Simulation summary

## Li2Nb2Se3S (P3m1), -3% uniaxial strain along [11-20]
HSE06 hybrid DFT results
volume per atom: 17.0 Å^3/atom

## RaBaSrSe3 (C2/m)
r2SCAN meta-GGA results
volume per atom: 35.8 Å^3/atom

## HfSnS2Se2 (C2/m)
rVV10 results
volume per atom: 25.2 Å^3/atom

## NaYSeTe (I212121)
r2SCAN meta-GGA results
remark: doubtful: it relaxed to a cell whose proportions differ from the given one's by over 8%
volume per atom: 33.8 Å^3/atom

## YTiBr6 (R3)
r2SCAN+D3(BJ) results
volume per atom: 31.0 Å^3/atom

## TiNbWCu (Pmmm)
r2SCAN meta-GGA results
volume per atom: 15.5 Å^3/atom

## ZnH4O2Br2 (C2/m)
SevenNet-0 (machine-learned potential) results
remark: doubtful: it relaxed to a cell whose proportions differ from the given one's by over 8%
volume per atom: 15.3 Å^3/atom
expt.: ZnH4O2Br2 (Immm): volume = 15.95 Å³/atom (diffraction)

## Ta3Ag2 (Fmmm)
SOGGA results
volume per atom: 17.0 Å^3/atom

## VCu (Pmma)
r2SCAN meta-GGA results
volume per atom: 12.3 Å^3/atom

## MoZn8 (I4/mmm)
r2SCAN meta-GGA results
volume per atom: 14.1 Å^3/atom

## MgZn3O2S2 (C2)
DFT (PBEsol) results
volume per atom: 15.4 Å^3/atom

## Ta4AlGa3B4 (Cm)
r2SCAN meta-GGA results
volume per atom: 12.5 Å^3/atom